Calculated properties

Co2FeAl [Fm-3m], +0.5% uniaxial strain along [001] by WC (remark: doubtful) → DOS near EF (about ±0.2 eV) 0.266 states/eV per atom, spin polarisation in the vicinity of the Fermi level 65.51 %
PdAgSn8 [C222] by TPSS → DOS near EF (about ±0.2 eV) 0.387 states/eV per atom
ZrCrSb2 [P-3m1] by GGA-PBE (remark: not the ground state) → DOS near EF (about ±0.2 eV) 0.621 states/eV per atom, mean magnitude of the group velocity on the Fermi surface 3.593 10⁵ m/s, spin polarisation in the vicinity of the Fermi level 25.57 %, highest spin magnetic moment among all atomic sites 2.779 μB
CsCl-type ruthenium aluminide, +2% biaxial strain in the (001) plane, other dimensions held by revPBE → DOS near EF (about ±0.2 eV) 0.834 states/eV per atom, mean magnitude of the group velocity on the Fermi surface 5.312 10⁵ m/s
ordered In₀.₅Sc₀.₅N [P4/mmm], on the lattice of YScN2 by rev-vdW-DF2 (remark: doubtful) → DOS near EF (about ±0.2 eV) 0.012 states/eV per atom
Ti2Ta3N5 [R-3m], at 20 GPa by GGA-PBEsol → DOS near EF (about ±0.2 eV) 0.415 states/eV per atom
iron cobalt telluride Fe₃CoTe₄ [P4̄m2] by rev-vdW-DF2 → DOS near EF (about ±0.2 eV) 0.826 states/eV per atom, spin polarisation in the vicinity of the Fermi level 3.24 %, highest spin magnetic moment among all atomic sites 1.981 μB
Hf3Se4Te2 [P3m1] by rVV10 → DOS near EF (about ±0.2 eV) 0.159 states/eV per atom
Na₃SbAs₂Cl₂ [Fmm2], at 6 GPa by GGA-PBEsol (remark: doubtful) → DOS near EF (about ±0.2 eV) 0.323 states/eV per atom
PbSi₄CGe₄ [Imm2], +2% biaxial strain in the (001) plane by DFT-LDA → DOS near EF (about ±0.2 eV) 0.131 states/eV per atom, strain energy 6.139 meV/atom, average in-plane normal stress (+ tensile, − compressive) 2.499 GPa
ZnPb intermetallic [Pmma] by GGA-PBE → DOS near EF (about ±0.2 eV) 0.422 states/eV per atom, mean magnitude of the group velocity on the Fermi surface 10.60 10⁵ m/s
nickel thiophosphate [C2/m], +3.6% uniaxial strain along [010] by DFT-LDA (remark: not the ground state) → DOS near EF (about ±0.2 eV) 0.642 states/eV per atom, highest spin magnetic moment among all atomic sites 0.000 μB; vs experimental value: unstrained NiPS3 (monoclinic layered honeycomb, C2/m): ordered moment = 1.05 μB (for Ni, quoted from earlier experiment)
NaCu2 [Fd-3m] by r2SCAN meta-GGA → DOS near EF (about ±0.2 eV) 0.269 states/eV per atom, polycrystalline shear modulus in the Voigt-Reuss-Hill approximation 36.58 GPa, Hill Young's modulus EH 93.46 GPa, elastic stiffness coefficient c11 112.3 GPa, elastic stiffness coefficient c12 48.78 GPa, elastic stiffness coefficient c44 40.19 GPa
iron nickel boride FeNiB₂ [Pmc2₁] by TPSS (remark: doubtful: the average over energy may be far from the value at the Fermi level itself, and can even change the other way) → DOS near EF (about ±0.2 eV) 0.306 states/eV per atom
Hf₆AlBSb [P6̄], on the lattice of Ti6AlBSb by GGA-PBE → DOS near EF (about ±0.2 eV) 0.583 states/eV per atom
ScZr₂V intermetallic [Pmm2] by r2SCAN meta-GGA → DOS near EF (about ±0.2 eV) 0.855 states/eV per atom, mean magnitude of the group velocity on the Fermi surface 2.849 10⁵ m/s, spin polarisation in the vicinity of the Fermi level -26.73 %, highest spin magnetic moment among all atomic sites 2.366 μB
RuNiAl₄ intermetallic [R3̄m], on the lattice of RuNiSi4 by GGA-PBEsol → DOS near EF (about ±0.2 eV) 0.501 states/eV per atom
ordered W₀.₅Mo₀.₅N [P3m1], +0.5% biaxial strain in the (0001) plane by DFT-LDA → DOS near EF (about ±0.2 eV) 0.338 states/eV per atom, strain energy 1.095 meV/atom, average in-plane normal stress (+ tensile, − compressive) 3.944 GPa
L12 TaCo₃ [Pm3̄m] by DFT-LDA → DOS near EF (about ±0.2 eV) 0.954 states/eV per atom, mean magnitude of the group velocity on the Fermi surface 2.671 10⁵ m/s
ordered Al₀.₅In₁.₅SbBi [Fmm2], -2% uniaxial strain along [010] by GGA-PBEsol → DOS near EF (about ±0.2 eV) 0.293 states/eV per atom
Ag₄Cu₃Al₃ intermetallic [Amm2], at 10 GPa by GGA-PBEsol → DOS near EF (about ±0.2 eV) 0.249 states/eV per atom
A15 Ta₃Si, +3% uniaxial strain along [110] by GGA-PBE → DOS near EF (about ±0.2 eV) 1.068 states/eV per atom, strain energy 8.979 meV/atom, uniaxial stress σ (positive in tension) 5.803 GPa
vanadium titanium silicide VTi₃Si₄ [Pmmm], +1% biaxial strain in the (001) plane by r2SCAN meta-GGA → DOS near EF (about ±0.2 eV) 0.597 states/eV per atom, strain energy 1.557 meV/atom, average in-plane normal stress (+ tensile, − compressive) 1.695 GPa
PbZnTe2 [R-3m], at 4 GPa by r2SCAN meta-GGA → DOS near EF (about ±0.2 eV) 0.141 states/eV per atom, mean magnitude of the group velocity on the Fermi surface 6.424 10⁵ m/s